Computed values

## Li10GeP2S12 (P4_2mc)
r2SCAN results
volume: 19 Å³ per atom

## NbCo3Zn2 (P4/mmm)
r2SCAN results
volume: 13 Å³ per atom

## Zn2GeTiP4 (I-4)
PBEsol results
volume: 20 Å³ per atom

## β-MoB, +0.5% (100) biaxial strain
HSE06 results
volume: 10 Å³ per atom
observed: unstrained MoB (I41/amd): volume 10.23 Å³/atom (diffraction)

## Li3Tl (Fm-3m)
r2SCAN results
volume: 18 Å³ per atom
observed: volume 18.55 Å³/atom (diffraction)

## CrCo (Pnma), at 10 GPa
PBEsol results
volume: 10 Å³ per atom

## Cs2InBiI6 (Fm-3m), +3% (111) biaxial strain
PET-OMAD-S (machine-learned potential) results
volume: 48 Å³ per atom

## ScRuC2 (P4/nmm)
WC results
volume: 12 Å³ per atom

## rutile WO2 (P4_2/mnm), -0.5% (100) biaxial strain
r2SCAN results
volume: 11 Å³ per atom
observed: unstrained WO2 (P21/c): volume 11.09 Å³/atom (diffraction)

## PtI2Br (C2/c)
HSE06 results
volume: 36 Å³ per atom

## CrMoO6 (P4/mmm)
MACE-MPA-0 (machine-learned potential) results
volume: 14 Å³ per atom

## CdTiO3 (I4/mcm)
PET-OMAD-S (machine-learned potential) results
volume: 11 Å³ per atom
observed: CdTiO3 (Pna21): volume 11.03 Å³/atom (diffraction)

## LaMoN3 (P2_1/m), +2% (001) biaxial strain
CHGNet 0.3.0 (machine-learned potential) results
volume: 17 Å³ per atom

## Co4Cu3Pd (P-6m2)
MACE-MPA-0 (machine-learned potential) results
volume: 12 Å³ per atom

## LaYO3 (Imma), -2% biaxial strain in the (100) plane
PBEsol results
volume: 15 Å³ per atom

## TiMoSe4 (Cm)
rVV10 results
volume: 22 Å³ per atom

## Nb3CrC3 (R3m), +1.5% (0001) biaxial strain
PBEsol results
volume: 12 Å³ per atom

## TiVMn2S8 (P-1)
r2SCAN+rVV10 results
volume: 18 Å³ per atom

## InGaAsSb (P4/mmm)
OFR2 results
volume: 23 Å³ per atom

## MoZr5N5 (C2/m)
r2SCAN results
volume: 13 Å³ per atom

## NpRh2Ge2 (I4/mmm), +4.5% uniaxial strain along [001]
LDA results
volume: 17 Å³ per atom

## Nb10Pb7 (P-31m)
PBEsol results
volume: 21 Å³ per atom

## LiMgIr8Zn2Ga4 (I4/mmm)
PBEsol results
volume: 14 Å³ per atom

## Cs2CuRhF6 (Fm-3m)
LAK results
volume: 16 Å³ per atom